Simulation summary

| Formula | Symmetry | System | Method | Result | experimental value |
|---|---|---|---|---|---|
| ZrHfGa6 | P4/mmm | - | vdW-DF2 | mean atomic volume 19.5 Å3/atom | - |
| barium yttrium silver selenide (BaYAgSe3) | Cmcm | - | DFT-PBEsol | lowest zone-center optical phonon frequency (negative if imaginary) 44.99 cm-1 | - |
| scandium vanadium oxide (ScVO4) | P2/c | uniaxially strained by -2.4% along [010] | DFT-r2SCAN | mean atomic volume 10.1 Å3/atom | unstrained ScVO4 (I41/amd): volume 11.79 Å³/atom (296 K, diffraction) |
| CuAu-ordered AlCuS2 | - | - | DFT-PBEsol | mean atomic volume 18.0 Å3/atom | AlCuS2 (I-42d): volume 18.38 Å³/atom (diffraction) |